Simulation summary

Y3Ru2In (space group P4/mmm), +2% uniaxial strain along [100]; hybrid DFT (HSE06); calculated band gap: 0.0 eV
Mg₂NiAl (space group P6₃/mmc, no. 194), [11̄00] axis strained uniaxially by -0.75%; hybrid DFT (HSE06); calculated band gap: 0.0 eV
Sn₄S₂SeTe (space group R3m, no. 160); r²SCAN50 (remark: doubtful); calculated band gap: 1.5 eV
NbRu₅CoAl₅ (space group I4̄m2, no. 119), under 9 GPa pressure; hybrid DFT (HSE06); calculated band gap: 0.0 eV
La₂Er₂In₂O (space group I4/mmm, no. 139); hybrid DFT (HSE06); calculated band gap: 0.0 eV
InGa7Se7S (space group P3m1), +3% biaxial strain in the (0001) plane, other dimensions held; PBEsol+D3(BJ); calculated band gap: 0.4 eV
BaSrZrMnO6 (space group F-43m), spins parallel; HISS; calculated band gap: 4.0 eV
CrVHfN₃ (space group P3m1, no. 156); PBEsol+DMFT; calculated band gap: 0.0 eV
CsKLaBiS₄ (space group P2/m, no. 10), in the unit cell of CsKLaBiSe₄; DFT (r2SCAN); calculated band gap: 2.1 eV
HfZrCu2Ga2 (space group P-6m2), P-6m2 order with 50% unlike pairs; hybrid DFT (HSE06); calculated band gap: 0.0 eV
CsMnCoCl₆ (space group P312, no. 149); hybrid DFT (HSE06); calculated band gap: 2.8 eV
cesium orthovanadate (Cs₃VO₄) (space group Imm2, no. 44), in the unit cell of Cs₃TaO₄; DD-r²SCANH; calculated band gap: 6.3 eV
zircon-type scandium vanadate (space group I4₁/amd, no. 141), [001] axis strained uniaxially by -2.4%; r²SCANh; calculated band gap: 4.0 eV; vs experiment: unstrained ScVO4 (I41/amd): optical gap 3.49 eV (77 K, lowest band of the luminescence excitation spectrum)
Y₇Ir₂Te₂ (space group Imm2, no. 44); MGGAC; calculated band gap: 0.0 eV
InAlCl6 (space group C2), +1% uniaxial strain along [100]; DD-PBE0; calculated band gap: 6.6 eV
sulfur (S) (space group Pm3̄m, no. 221); GW (G₀W₀@PBEsol); calculated band gap: 0.0 eV; vs experiment: S (Fddd): band gap 2.5 eV
Ni₃Ag₂Cu₂ (space group C2/m, no. 12); HSE12s (remark: doubtful: the cell isn't fully relaxed); calculated band gap: 0.0 eV
MgAg₂SnSe₄ (space group I4̄, no. 82); hybrid DFT (HSE06); calculated band gap: 1.4 eV
Sn₃Bi₆SbAs₂ (space group C2/m, no. 12); DFT (LDA); calculated band gap: 0.0 eV
Rb₂LiAsF₆ (space group Fm3̄m, no. 225); MS2; calculated band gap: 4.7 eV
MnGeO4 (space group C2/m); PBEsol+SOC; calculated band gap: 1.1 eV
Ca₂Pd₄As₃Sb (space group P4̄m2, no. 115), in the unit cell of Ba₂Pd₄As₃Sb; HSE12s; calculated band gap: 0.0 eV
MnRh2SeO8 (space group P2/m), on the lattice of MnRh2TeO8; PBEsol+DMFT; calculated band gap: 0.0 eV
Y₄Ir₇Pb₆ (space group Im3̄m, no. 229), [001] axis strained uniaxially by +1%; r²SCAN+SOC; calculated band gap: 0.0 eV
Sr2PtNi3 (space group R-3m); SG4; calculated band gap: 0.0 eV
IrNiCuAl (space group Pmmm, no. 47); DFT (PBEsol); calculated band gap: 0.0 eV
Cs₂Cu₂HfSe₄ (space group P1, no. 1); WC; calculated band gap: 1.0 eV
KLiSeO₄ (space group I4̄m2, no. 119); DFT (r2SCAN) (remark: doubtful: a missing or small moment may come from starting with too little spin, or none); calculated band gap: 0.0 eV
Mg₂SnGeO₆ (space group C2/m, no. 12); DFT (PBEsol); calculated band gap: 2.3 eV
Ba₂VO₄ (space group I4/mmm, no. 139); optB88-vdW; calculated band gap: 0.0 eV
Ti₂SnS₆ (space group P3̄m1, no. 164); hybrid DFT (HSE06); calculated band gap: 1.0 eV
PbSn₂S₃ (space group P3̄m1, no. 164), [11̄00] axis strained uniaxially by -1.5%; hybrid DFT (HSE06); calculated band gap: 0.0 eV